Calculated properties

Crystal & Space group & Case & Method & Calculated energy band gap [eV] & lab value \\
\hline
Ba$_2$H$_3$I & P$\bar{3}$m1 & - & HSE06 & 3.15 & - \\
CuNa$_3$SeCl$_2$ & P6$_3$/mmc & - & HSE06 & 1.76 & - \\
BiY$_2$O$_3$Br$_3$ & P2$_1$/m & - & r2SCAN+rVV10 & 4.18 & - \\
NiLa$_3$ & Pnma & - & r²SCAN & 0.00 & - \\
BeCaSiO$_4$ & I$\bar{4}$ & - & HSE06 & 7.18 & - \\
AlGaTh & P6$_3$/mmc & - & r²SCAN & 0.00 & - \\
NaSiH$_3$ & Cm & - & HSE06 & 3.38 & - \\
Tl$_5$Te$_2$Cl & I4/mcm & - & r²SCAN & 0.36 & - \\
TlAgS & Pnma & - & HSE06 & 1.40 & - \\
TaOIBr & C2/m & - & HSE06 & 1.86 & - \\
Sn$_2$CsBS$_6$ & P1 & - & HSE06 & 3.04 & - \\
KLiPtSe3 & C2/m & - & GGA-PBE & 0.45 & - \\
Tl2PdI2Cl4 & I4/mmm & - & HSE06 & 1.03 & - \\
Au$_3$IBr & Cmcm & - & r²SCAN & 1.50 & - \\
HgB$_2$O$_3$F$_2$ & P31m & - & r2SCAN+rVV10 & 2.26 & - \\
KP$_5$ & Imm2 & - & HSE06 & 1.96 & - \\
Ti$_3$O$_4$ & I4$_1$/a & - & r2SCAN+U & 0.60 & - \\
CuY$_2$Si$_3$ & P6/mmm & - & r²SCAN & 0.00 & - \\
LuNaCs$_2$Cl$_6$ double perovskite & Fm$\bar{3}$m & - & r2SCAN0 & 8.00 & - \\
KFeS2 & C2/c & - & HSE06 & 2.47 & band gap = 0.35 eV \\
NiC$_2$N$_2$ & C2/m & - & r²SCAN & 1.71 & NiC2N2 (I41/amd): band gap = 2.0 eV (powder, diffuse reflectance edge) \\
RbLuCdF6 & P-6 & - & HSE06 & 7.14 & - \\
MgCeF$_6$ & Fm$\bar{3}$m & - & HSE06 & 5.29 & - \\
Eu2Pd4CuAu & P4/mmm & - & r²SCAN & 0.00 & - \\
Ni$_4$MnLa & P6$_3$/mmc & - & r²SCAN & 0.00 & - \\
La$_3$LiSiS$_7$ & P6$_3$ & - & HSE06 & 2.77 & - \\
HfSrS$_4$ & P4$_2$/mmc & - & HSE06 & 0.98 & - \\
Fe$_2$RuC$_6$N$_6$ & P$\bar{3}$1m & treated as non-magnetic & r²SCAN & 0.74 & - \\
Li3TeF & Pm-3m & - & DD-r2SCANH with spin-orbit coupling & 4.48 & - \\
(PBr3)(POCl3) & P-1 & - & r2SCAN+D4 & 3.42 & - \\
LuLaSe$_3$ & Cmcm & - & HSE06 & 1.13 & - \\
NiCu$_2$Ba$_2$S$_4$ & Fddd & - & r2SCAN+rVV10 & 0.00 & - \\